First-principles data

At the LAK level, HfTiO4 (P4/nmm) (remark: doubtful: it includes the strain energy of another functional's geometry) shows a ΔHf of -3.46 eV atom⁻¹. Experiment gives HfTiO4 (orthorhombic alpha-PbO2 type, disordered, Pbcn) a formation enthalpy of -2034 kJ/mol (powder, 298 K, oxide-melt solution calorimetry with tabulated oxide enthalpies).
According to GFN1-xTB (tight binding), TiWS3Se (R3m) (remark: doubtful: it relaxed to a cell whose proportions differ from the given one's by over 8%; without LO-TO splitting) has a highest optical phonon frequency at Γ of 407 1/cm.
At the PBEsol level, Sc6Ga2N (Fm-3m) shows a bulk modulus B of 86 GPa.
According to SevenNet-l3i5 (machine-learned potential), Ru3IrGa4 (R-3m) (remark: without LO-TO splitting) has a highest optical phonon frequency at Γ of 200 1/cm.
At the r2SCAN level, MoIrRu3Ni3 (P-4m2) shows a density of states within about 0.2 eV of the Fermi energy of 1.099 states/eV per atom, a modulus of rigidity (Hill average) of 129.7 GPa, a Hill-averaged Young's modulus of 338.7 GPa, a stiffness matrix element C11 of 397.3 GPa, a stiffness matrix element C12 of 246.7 GPa and a stiffness matrix element C13 of 222.0 GPa.
At the v2-sregTM level, MnAu2Ag6 (P-1) (ε_[100] = -2%, uniaxial) shows a density of states within about 0.2 eV of the Fermi energy of 0.343 states/eV per atom, a spin polarization near EF of -17.73 % and a maximum spin magnetic moment on a single atom of 4.022 Bohr magnetons.
According to r²SCAN50, In3Al2PSb4 (C2) has a theoretical energy band gap of 3.12 eV.
At the SevenNet-l3i5 (machine-learned potential) level, PbSi4O9 (P-6c2) shows a ΔHf of -2.51 eV atom⁻¹.
According to MACE-MPA-0 (machine-learned potential), MgTiN2 (I-42d) has a cell volume per atom of 12.8 Å^3/atom.
At the TASK level, MgZn4Se4Te (Imm2) (-3.6% isotropic strain within the (001) plane) shows a theoretical energy band gap of 2.56 eV.
According to HSE06, hexagonal ZnTe (P63mc) (ε_[11-20] = -1%, uniaxial) has a theoretical direct band gap of 2.149 eV, an orientationally averaged effective hole mass (harmonic average) of 0.313 mₑ, a strain energy per atom of 0.319 meV/atom and a stress along the uniaxial loading direction (positive for tension) of -0.660 GPa. Experimentally, ZnTe (P63mc) has a band gap of 2.3 eV (nanostructure, micro-photoluminescence of single nanowires at room temperature). Experimentally, unstrained ZnTe (phase not stated) has a hole mass of 0.6 m_e (directional geometric average mass).
At the PBEsol level, Fe5Pt6Mn (Cmmm) shows a net spin moment of 1.67 μB/atom.